Simulation summary

LiScAuIn [#216] was studied in PET-MAD-S 1.6 (machine-learned potential), where its polycrystalline longitudinal sound velocity equals 4.043 km s⁻¹, its transverse sound velocity v$_{t}$ of the polycrystalline aggregate equals 2.169 km s⁻¹ and its Θ$_{D}$ (elastic) equals 274.2 K.
Within AM05, Sr$_{2}$SiGeN$_{4}$ [#82] is found to have a m$_{h}$* (harmonic average over directions) of 1.277 m_e.
CdZnSeTe [#160] was studied in r²SCAN (remark: without LO-TO splitting), where its highest-frequency Γ mode without LO–TO splitting equals 182 cm^-1.
In2Se [P-3m1] was studied in PET-OMAD-S (machine-learned potential), where its volume equals 26.6 Å³ per atom.
Ca2HfZrN4 [P2/m] was studied in HSE06, where its volume equals 13.1 Å³ per atom.
chalcopyrite AgGaS$_{2}$ [#122] (+0.75% strain applied along the [001] axis) was studied in N12, where its volume equals 21.1 Å³ per atom. Measurements on unstrained AgGaS2 (I-42d) find a volume of 21.15 Å³/atom (diffraction).
Within PET-OMAD-S (machine-learned potential), In$_{2}$HfZn$_{3}$ [#123] is found to have a bulk modulus of 74 GPa.
Within r²SCAN, AuCu3 [Pmmm] is found to have a bulk resistivity at room temperature of 2.9 μΩ cm. When AuCu3 (ordered L1_2, Pm-3m) is measured, the resistivity is 2.9 μΩ cm (298 K, phonon part only, residual resistivity subtracted).
MnAu$_{4}$ [#87] (keeping the TiAu$_{4}$ lattice) was studied in PBEsol+DMFT, where its maximum dynamically screened moment of a d shell in the paramagnetic state equals 3.932 μB and its maximum instantaneous local moment of a d shell equals 4.014 μB.
Pt$_{2}$Cu [#139] was studied in r²SCAN, where its electronic density of states near the Fermi level (within about 0.2 eV) equals 1.168 states/eV per atom, its average Fermi velocity equals 3.644 10⁵ m/s, its polarization-averaged intraband plasma energy equals 6.778 eV, its in-plane Drude plasma frequency equals 7.309 eV, its intraband plasma frequency ω$_{p}$ (E ∥ c) equals 5.567 eV and its product of resistivity and electron mean free path, averaged over directions equals 5.936 10⁻¹⁶ Ω m².
Within GW (G0W0@PBE), CaY$_{2}$SnO$_{6}$ [#146] is found to have a theoretical smallest valence-to-conduction band gap at the same k-point of 5.431 eV.
Within WC, L12 TiPd$_{3}$ ((001) biaxial strain, ε = -2%) is found to have an electronic density of states near the Fermi level (within about 0.2 eV) of 0.533 states/eV per atom, an average Fermi velocity of 2.164 10⁵ m/s, a ΔE vs. the undeformed cell of 11.00 meV per atom and an average in-plane stress (tensile positive) of -6.499 GPa.
Within vdW-DF-cx, In$_{2}$Te [#63] ((100) biaxial strain, ε = +1%) is found to have an electronic density of states near the Fermi level (within about 0.2 eV) of 0.413 states/eV per atom, a ΔE vs. the undeformed cell of 1.074 meV per atom and an average in-plane stress (tensile positive) of 0.518 GPa.
RhCo4 [I4/m] was studied in SevenNet-0 (machine-learned potential), where its volume equals 11.5 Å³ per atom.
CdNbNi$_{2}$ [#123] (keeping the CdNbPt$_{2}$ lattice) was studied in PBEsol, where its lowest zone-center optical phonon frequency (negative if imaginary) equals 62.16 cm^-1.
Within BEEF-vdW, SnGe$_{3}$Si$_{6}$ [#44] ((100) plane strained biaxially by +3%, remaining dimensions unchanged) (remark: doubtful: the gap is so narrow that the bands may be crossed or inverted) is found to have a theoretical smallest valence-to-conduction band gap at the same k-point of 0.138 eV.